DFT results

crystal; space group; system; functional; remark; result; measured
BeO; P42/mnm; -1% biaxial strain in the (110) plane; PBEsol on HSE06 bands+SOC; -; "electron mobility at 300 K (mean over directions) 434.6 cm²/(V s); electron mobility at 300 K (in the strained plane, on average) 445.9 cm²/(V s); electron mobility at 300 K (normal to the strained plane) 412.0 cm²/(V s)"; -
Al2InN3; I-4m2, tetragonal; -; PBEsol on HSE06 bands+SOC; -; "electron mobility at 300 K (mean over directions) 758.3 cm²/(V s); electron mobility at 300 K (in the basal plane) 715.4 cm²/(V s); electron mobility at 300 K (along c) 844.2 cm²/(V s); electron mobility at 300 K (in the strained plane, on average) 715.4 cm²/(V s); electron mobility at 300 K (normal to the strained plane) 844.2 cm²/(V s); hole mobility at 300 K (mean over directions) 21.89 cm²/(V s)"; -
4H-S2Sn; -; +3.38% shear deformation between [1-100] and [0001]; PBEsol on HSE06 bands+SOC; -; electron mobility at 300 K (mean over directions) 87.51 cm²/(V s); unstrained S2Sn (P-3m1): electron mobility 51.5 cm²/(V s) (295 K, Hall mobility, highest value in a review's table)
SnO; P213; -; PBEsol on HSE06 bands+SOC; -; electron mobility at 300 K (mean over directions) 23.33 cm²/(V s); -
AlGa2NP2; Imm2, orthorhombic; (001)-plane biaxial strain: -3%; PBEsol on HSE06 bands+SOC; -; "electron mobility at 300 K (mean over directions) 1437 cm²/(V s); electron mobility at 300 K (in the strained plane, on average) 1264 cm²/(V s); electron mobility at 300 K (normal to the strained plane) 1782 cm²/(V s); hole mobility at 300 K (mean over directions) 153.5 cm²/(V s); hole mobility at 300 K (normal to the strained plane) 64.57 cm²/(V s)"; -
tetragonal SiS2; I-42d; -0.8% biaxial strain in the (100) plane; PBEsol on HSE06 bands+SOC; -; "electron mobility at 300 K (mean over directions) 136.6 cm²/(V s); electron mobility at 300 K (in the strained plane, on average) 142.5 cm²/(V s); electron mobility at 300 K (normal to the strained plane) 124.8 cm²/(V s); hole mobility at 300 K (mean over directions) 25.54 cm²/(V s); hole mobility at 300 K (in the strained plane, on average) 27.60 cm²/(V s); hole mobility at 300 K (normal to the strained plane) 21.42 cm²/(V s)"; -
MgZn2S2Se; P3m1; -; PBEsol on HSE06 bands+SOC; -; "electron mobility at 300 K (mean over directions) 382.6 cm²/(V s); electron mobility at 300 K (in the basal plane) 392.4 cm²/(V s); electron mobility at 300 K (along c) 363.2 cm²/(V s); hole mobility at 300 K (mean over directions) 40.33 cm²/(V s); hole mobility at 300 K (in the basal plane) 60.05 cm²/(V s); hole mobility at 300 K (along c) 0.877 cm²/(V s)"; -
beta-GaN; -; ε_[111] = -3%, uniaxial; PBEsol on HSE06 bands+SOC; -; "electron mobility at 300 K (mean over directions) 1960 cm²/(V s); electron mobility at 300 K (along the stress) 1688 cm²/(V s); electron mobility at 300 K (across the stress, on average) 2097 cm²/(V s); hole mobility at 300 K (mean over directions) 198.9 cm²/(V s); hole mobility at 300 K (along the stress) 453.0 cm²/(V s); hole mobility at 300 K (across the stress, on average) 71.82 cm²/(V s)"; "GaN (zincblende, F-43m): hole mobility 350 cm²/(V s) (300 K, p-type, acceptor concentration 1e13 cm-3); unstrained GaN (β, F-43m): electron mobility 760 cm²/(V s) (300 K, Hall mobility, relatively pure samples)"
Cd2SSe; R3m, rhombohedral; (0001)-plane biaxial strain: -1.5%; PBEsol on HSE06 bands+SOC; -; "electron mobility at 300 K (mean over directions) 557.2 cm²/(V s); electron mobility at 300 K (in the strained plane, on average) 551.4 cm²/(V s); electron mobility at 300 K (normal to the strained plane) 568.7 cm²/(V s); hole mobility at 300 K (mean over directions) 59.18 cm²/(V s); hole mobility at 300 K (in the strained plane, on average) 79.47 cm²/(V s); hole mobility at 300 K (normal to the strained plane) 18.58 cm²/(V s)"; -
B2NP; P3m1; +3% biaxial strain in the (11-20) plane; PBEsol on HSE06 bands+SOC; -; "electron mobility at 300 K (mean over directions) 107.6 cm²/(V s); electron mobility at 300 K (in the strained plane, on average) 110.8 cm²/(V s); hole mobility at 300 K (mean over directions) 239.5 cm²/(V s); hole mobility at 300 K (in the strained plane, on average) 133.1 cm²/(V s); hole mobility at 300 K (normal to the strained plane) 452.2 cm²/(V s)"; -
AgC2Na; P4/mmm, tetragonal; -; PBEsol on HSE06 bands+SOC; -; "electron mobility at 300 K (mean over directions) 80.80 cm²/(V s); electron mobility at 300 K (in the basal plane) 72.65 cm²/(V s); electron mobility at 300 K (along c) 97.10 cm²/(V s); hole mobility at 300 K (mean over directions) 23.61 cm²/(V s); hole mobility at 300 K (in the basal plane) 25.69 cm²/(V s); hole mobility at 300 K (along c) 19.45 cm²/(V s)"; -
In2N4ScY; P2/m, monoclinic; (001)-plane biaxial strain: +2.4%; PBEsol on HSE06 bands+SOC; doubtful; "electron mobility at 300 K (mean over directions) 646.4 cm²/(V s); electron mobility at 300 K (in the strained plane, on average) 659.4 cm²/(V s); electron mobility at 300 K (normal to the strained plane) 620.5 cm²/(V s); hole mobility at 300 K (mean over directions) 86.38 cm²/(V s); hole mobility at 300 K (in the strained plane, on average) 66.40 cm²/(V s); hole mobility at 300 K (normal to the strained plane) 126.3 cm²/(V s)"; -
Al4P3Sb; Amm2, orthorhombic; ε_[100] = +2%, uniaxial; PBEsol on HSE06 bands+SOC; -; "electron mobility at 300 K (mean over directions) 496.7 cm²/(V s); electron mobility at 300 K (along the stress) 467.7 cm²/(V s); electron mobility at 300 K (across the stress, on average) 511.2 cm²/(V s); hole mobility at 300 K (mean over directions) 318.3 cm²/(V s); hole mobility at 300 K (along the stress) 642.8 cm²/(V s); hole mobility at 300 K (across the stress, on average) 156.0 cm²/(V s)"; -
AlGa2N4Sc; Amm2, orthorhombic; ε_[100] = -0.75%, uniaxial; PBEsol on HSE06 bands+SOC; -; "electron mobility at 300 K (mean over directions) 1056 cm²/(V s); electron mobility at 300 K (along the stress) 1064 cm²/(V s); electron mobility at 300 K (across the stress, on average) 1053 cm²/(V s); hole mobility at 300 K (mean over directions) 27.31 cm²/(V s); hole mobility at 300 K (along the stress) 13.62 cm²/(V s); hole mobility at 300 K (across the stress, on average) 34.15 cm²/(V s)"; -
Si3Sn; P-4m2, tetragonal; ε_[100] = +1.5%, uniaxial; PBEsol on HSE06 bands+SOC; doubtful; "electron mobility at 300 K (mean over directions) 1291 cm²/(V s); electron mobility at 300 K (along the stress) 1032 cm²/(V s); electron mobility at 300 K (across the stress, on average) 1421 cm²/(V s); hole mobility at 300 K (mean over directions) 2359 cm²/(V s); hole mobility at 300 K (along the stress) 483.8 cm²/(V s); hole mobility at 300 K (across the stress, on average) 3296 cm²/(V s)"; -
HfPtSi; F-43m; -; PBEsol on HSE06 bands+SOC; -; "electron mobility at 300 K (mean over directions) 57.64 cm²/(V s); electron mobility at 300 K (along the stress) 57.64 cm²/(V s); electron mobility at 300 K (across the stress, on average) 57.64 cm²/(V s); hole mobility at 300 K (mean over directions) 129.1 cm²/(V s); hole mobility at 300 K (along the stress) 129.1 cm²/(V s); hole mobility at 300 K (across the stress, on average) 129.1 cm²/(V s)"; -
Zn2STe; R3m; -; PBEsol on HSE06 bands+SOC; doubtful; "electron mobility at 300 K (mean over directions) 436.7 cm²/(V s); electron mobility at 300 K (in the basal plane) 420.1 cm²/(V s); electron mobility at 300 K (along c) 469.8 cm²/(V s); electron mobility at 300 K (in the strained plane, on average) 444.9 cm²/(V s); electron mobility at 300 K (normal to the strained plane) 420.1 cm²/(V s); hole mobility at 300 K (mean over directions) 156.2 cm²/(V s)"; -
HgS3Zn2; R3m, rhombohedral; -; PBEsol on HSE06 bands+SOC; -; "electron mobility at 300 K (mean over directions) 384.7 cm²/(V s); electron mobility at 300 K (in the basal plane) 354.7 cm²/(V s); electron mobility at 300 K (along c) 444.7 cm²/(V s); hole mobility at 300 K (mean over directions) 15.29 cm²/(V s); hole mobility at 300 K (in the basal plane) 20.84 cm²/(V s); hole mobility at 300 K (along c) 4.200 cm²/(V s)"; -
AlBN2; Pmn2_1, orthorhombic; (100)-plane biaxial strain: +1%; PBEsol on HSE06 bands+SOC; -; "electron mobility at 300 K (mean over directions) 195.3 cm²/(V s); electron mobility at 300 K (in the strained plane, on average) 201.3 cm²/(V s); electron mobility at 300 K (normal to the strained plane) 183.3 cm²/(V s); hole mobility at 300 K (mean over directions) 62.13 cm²/(V s); hole mobility at 300 K (in the strained plane, on average) 25.15 cm²/(V s); hole mobility at 300 K (normal to the strained plane) 136.1 cm²/(V s)"; -
GeSi3; Pmmn, orthorhombic; (001)-plane biaxial strain: +1.5%; PBEsol on HSE06 bands+SOC; doubtful; "electron mobility at 300 K (mean over directions) 2228 cm²/(V s); electron mobility at 300 K (in the strained plane, on average) 3098 cm²/(V s); electron mobility at 300 K (normal to the strained plane) 487.4 cm²/(V s); hole mobility at 300 K (mean over directions) 5202 cm²/(V s); hole mobility at 300 K (in the strained plane, on average) 4685 cm²/(V s); hole mobility at 300 K (normal to the strained plane) 6236 cm²/(V s)"; -
Ge2N2O; Imm2; -; PBEsol on HSE06 bands+SOC; -; "electron mobility at 300 K (mean over directions) 220.6 cm²/(V s); electron mobility at 300 K (in the strained plane, on average) 218.6 cm²/(V s); electron mobility at 300 K (normal to the strained plane) 224.6 cm²/(V s)"; -
IrNaSe2; P-3m1, trigonal; -; PBEsol on HSE06 bands+SOC; -; "electron mobility at 300 K (mean over directions) 292.7 cm²/(V s); electron mobility at 300 K (in the basal plane) 341.9 cm²/(V s); electron mobility at 300 K (along c) 194.4 cm²/(V s); hole mobility at 300 K (mean over directions) 24.57 cm²/(V s); hole mobility at 300 K (in the basal plane) 31.35 cm²/(V s); hole mobility at 300 K (along c) 11.02 cm²/(V s)"; -
CaMg2P2; P-3m1; -; PBEsol on HSE06 bands+SOC; -; "electron mobility at 300 K (mean over directions) 88.77 cm²/(V s); electron mobility at 300 K (in the basal plane) 119.9 cm²/(V s); electron mobility at 300 K (along c) 26.58 cm²/(V s); hole mobility at 300 K (mean over directions) 88.85 cm²/(V s); hole mobility at 300 K (in the basal plane) 49.13 cm²/(V s); hole mobility at 300 K (along c) 168.3 cm²/(V s)"; -
half-Heusler LiZnAs; F-43m; -; PBEsol on HSE06 bands+SOC; -; "electron mobility at 300 K (mean over directions) 790.5 cm²/(V s); hole mobility at 300 K (mean over directions) 203.8 cm²/(V s)"; electron mobility 4.8 cm²/(V s), hole mobility 30 cm²/(V s) (1e+17 carriers per cm³, 295 K, Hall mobility, Hall effect)
wurtzite TeZn; P6_3mc, hexagonal; -; PBEsol on HSE06 bands+SOC; -; "electron mobility at 300 K (mean over directions) 1190 cm²/(V s); electron mobility at 300 K (in the basal plane) 1114 cm²/(V s); electron mobility at 300 K (along c) 1344 cm²/(V s); hole mobility at 300 K (mean over directions) 150.2 cm²/(V s); hole mobility at 300 K (in the basal plane) 179.7 cm²/(V s); hole mobility at 300 K (along c) 91.17 cm²/(V s)"; "TeZn (F-43m): hole mobility 74 cm²/(V s) (295 K, Hall mobility, Hall effect and current-voltage measurements), hole mobility 0.01 m²/(V s), or 100 cm²/(V s) (300 K, p-type); TeZn (phase not stated): electron mobility 340 cm²/(V s) (298 K, measured on illuminated samples), hole mobility 102 cm²/(V s) (2e+14 carriers per cm³, p-type, open-tube vapour phase growth with HCl); TeZn (sphalerite, F-43m): electron mobility 340 cm²/(V s) (298 K); TeZn (zincblende, F-43m): electron mobility 340 cm²/(V s) (300 K, intrinsic)"
Al2GaP3; I-4m2, tetragonal; ε_[001] = -1.2%, uniaxial; PBEsol on HSE06 bands+SOC; -; "electron mobility at 300 K (mean over directions) 519.5 cm²/(V s); electron mobility at 300 K (along the stress) 225.2 cm²/(V s); electron mobility at 300 K (across the stress, on average) 666.6 cm²/(V s); hole mobility at 300 K (mean over directions) 188.5 cm²/(V s); hole mobility at 300 K (along the stress) 206.8 cm²/(V s); hole mobility at 300 K (across the stress, on average) 179.4 cm²/(V s)"; -
AlB2N3; Cm; +1% biaxial strain in the (001) plane; PBEsol on HSE06 bands+SOC; -; "electron mobility at 300 K (mean over directions) 96.69 cm²/(V s); electron mobility at 300 K (in the strained plane, on average) 104.3 cm²/(V s); electron mobility at 300 K (normal to the strained plane) 81.38 cm²/(V s)"; -
PSi; P-3m1, trigonal; -; PBEsol on HSE06 bands+SOC; -; "electron mobility at 300 K (mean over directions) 185.4 cm²/(V s); electron mobility at 300 K (in the basal plane) 162.5 cm²/(V s); electron mobility at 300 K (along c) 231.2 cm²/(V s); hole mobility at 300 K (mean over directions) 336.0 cm²/(V s); hole mobility at 300 K (in the basal plane) 178.0 cm²/(V s); hole mobility at 300 K (along c) 652.2 cm²/(V s)"; -
CaN4SrTi2; P4mm, tetragonal; -; PBEsol on HSE06 bands+SOC; -; "electron mobility at 300 K (mean over directions) 132.6 cm²/(V s); electron mobility at 300 K (in the basal plane) 198.9 cm²/(V s); electron mobility at 300 K (along c) 0.038 cm²/(V s); hole mobility at 300 K (mean over directions) 85.50 cm²/(V s); hole mobility at 300 K (in the basal plane) 113.0 cm²/(V s); hole mobility at 300 K (along c) 30.48 cm²/(V s)"; -
CaH2S2; P-3m1, trigonal; -; PBEsol on HSE06 bands+SOC; -; "electron mobility at 300 K (mean over directions) 32.47 cm²/(V s); electron mobility at 300 K (in the basal plane) 34.69 cm²/(V s); electron mobility at 300 K (along c) 28.04 cm²/(V s)"; -
H2K2Pd; I4/mmm, tetragonal; -; PBEsol on HSE06 bands+SOC; -; "electron mobility at 300 K (mean over directions) 57.92 cm²/(V s); electron mobility at 300 K (in the basal plane) 74.44 cm²/(V s); electron mobility at 300 K (along c) 24.89 cm²/(V s)"; -
Al3InN4; Amm2, orthorhombic; -; PBEsol on HSE06 bands+SOC; -; "electron mobility at 300 K (mean over directions) 1060 cm²/(V s); electron mobility at 300 K (along the stress) 996.4 cm²/(V s); electron mobility at 300 K (across the stress, on average) 1091 cm²/(V s); hole mobility at 300 K (mean over directions) 77.99 cm²/(V s); hole mobility at 300 K (along the stress) 174.5 cm²/(V s); hole mobility at 300 K (across the stress, on average) 29.75 cm²/(V s)"; -